Computed values

compound  space group  method  energy of formation [eV per atom]  experiment
La2Ti2O7  P21  r2SCANh  -3.7  -
cubic TiH2  -  HSE06+D3  -0.6  formation enthalpy = -130.3 kJ/mol, or -0.4502 eV/atom (reaction calorimetry with H2 gas at 323 K)
Ce6Si4S17  #2  revPBE  -1.4  -
Pt3Co  #221  LAK  -0.2  -
cubic Laves phase Al2Ca  -  MACE-MPA-0 (a learned potential that was trained on PBE), at its own relaxed structure and not DFT's  -0.3  formation enthalpy = -100 kJ/mol
Cr23C6  Fm-3m  BEEF-vdW  0.0  formation enthalpy = -87.2 kcal/mol (298 K)
Ag2PdO2  Immm  r2SCANh  -0.3  -
AlRe2  #139  HSE06, corrected for spin-orbit coupling  -0.3  -